Within GGA-PBE, NiAs-type BiNi [P63/mmc] is found to have a mean atomic volume of 19.9 A^3/atom.
Within vdW-DF2, anatase-type tin dioxide is found to have a mean atomic volume of 15.4 A^3/atom. Experimentally, SnO2 (P42/mnm) has a volume of 11.92 Å³/atom (diffraction).